Computed values

MACE-MPA-0 (machine-learned potential) gives NbTeF2 (No. 123) (+3.6% (001) biaxial strain) (remark: without LO-TO splitting) a highest Γ-point phonon frequency of 261 1/cm. GGA-PBE predicts that KYS2 (R-3m) (+3% biaxial strain in the (0001) plane) (remark: without LO-TO splitting) has a highest Γ-point phonon frequency of 249 1/cm. r2SCAN+D3(BJ) predicts that ZrS3 (No. 11) (+2% (001) biaxial strain) (remark: without LO-TO splitting) has a highest Γ-point phonon frequency of 543 1/cm. Measurements on unstrained ZrS3 (monoclinic ZrS3 type, P21/m) find a highest zone-centre phonon of 527 cm⁻¹ (Raman spectroscopy). GGA-PBE gives GaScO3 (No. 167) (in the InScO3 lattice) (remark: without LO-TO splitting) a highest Γ-point phonon frequency of 575 1/cm. MACE-MPA-0 (machine-learned potential) gives rutile SnO2 (P42/mnm) (remark: without LO-TO splitting) a highest Γ-point phonon frequency of 706 1/cm. Experimentally, it has a highest zone-centre phonon of 773 cm⁻¹ (rutile (cassiterite), Raman). r²SCAN gives Li2AuGa (No. 216) (remark: without LO-TO splitting) a highest Γ-point phonon frequency of 395 1/cm. EAM (force field) predicts that L12 AgAu3 (remark: without LO-TO splitting) has a highest Γ-point phonon frequency of 149 1/cm. PET-MAD-S 1.6 (machine-learned potential) gives Pt4SiGe3 (Pm) (remark: without LO-TO splitting) a highest Γ-point phonon frequency of 348 1/cm.